First-principles data

When monoclinic UAl3Si (space group P2/m) is calculated with r²SCAN, the volume is 18 Å3/atom.
We ran r²SCAN on hexagonal Cu2Al (space group P-62m) and found that its formation energy is -0.2 eV atom⁻¹. Experimentally, Cu2Al (γ) has a formation enthalpy of -68.9 kJ/mol.
We ran r2SCAN+rVV10 on hexagonal SrAgBi (space group P6_3/mmc) and found that its volumetric mass density is 7.58 g cm⁻³, its decomposition energy (negative if stable) is -33 meV atom⁻¹, its cohesion energy is 3.27 eV atom⁻¹ and its DOS at E_F is 0.01 per eV per atom.
When trigonal Ta4Nb2Hg3C3 (space group P-3m1) is calculated with r²SCAN, the formation energy is -0.4 eV atom⁻¹.
When trigonal yttrium oxyselenide (space group P-3m1) is calculated with evGW0 from r2SCAN, the evGW0 direct band gap is 4.13 eV.
We ran r2SCAN+D4 on tetragonal TiSiTe (space group P4/nmm) and found that its magnetization M is 0.0 Bohr magnetons per atom.
When a crystal of CuGaSe2 grown at anion share 1, copper share 1 and a temperature of 900 °C, with zinc doping of 10^20.4 per cm³ is calculated with HSE (33% exact exchange) defect energies with mass action (remark: in holes, at the solubility limit), the log₁₀(doping limit/cm⁻³) is 19.96.
When orthorhombic HfSnS3 (space group Pnma) is calculated with r2SCAN+rVV10, the volumetric mass density is 5.52 g cm⁻³, the decomposition energy (negative if stable) is -12 meV atom⁻¹ and the cohesion energy is 5.18 eV atom⁻¹. Experiment gives it a density of 5.578 g/cm³ (orthorhombic, calculated from X-ray cell).
When BeInF3 (space group Pca21) is calculated with r2SCAN+rVV10, the volumetric mass density is 4.10 g cm⁻³ and the cohesion energy is 4.67 eV atom⁻¹.
We ran r2SCAN+D4 on monoclinic AcCBr (space group C2/m) and found that its volumetric mass density is 6.46 g cm⁻³ and its DOS at E_F is 0.36 per eV per atom.
When Au2InGa2Sn (space group P-4m2) is calculated with r2SCAN+rVV10, the formation energy is -0.2 eV atom⁻¹.
When Re3Pd (space group P63/mmc) (no spin) is calculated with r²SCAN, the volume is 15 Å3/atom.
When α-BaAl2Ge2 is calculated with r²SCAN, the volume is 24 Å3/atom. When BaAl2Ge2 (Pnma) is measured, the volume is 23.98 Å³/atom (diffraction).
When an orthorhombic NaIn2Cl3(111) slab (space group Cmmm) is calculated with r2SCAN+rVV10, the E_vac − E_VBM is 4.5 eV.
We ran r²SCAN on tetragonal AcMg2PdSi (space group I4/mmm) and found that its volumetric mass density is 6.12 g cm⁻³, its decomposition energy (negative if stable) is 38 meV atom⁻¹, its cohesion energy is 3.73 eV atom⁻¹ and its DOS at E_F is 0.33 per eV per atom.
When CsScInF7 (space group Pmma) is calculated with evGW0, the theoretical band gap E_g is 9.0 eV.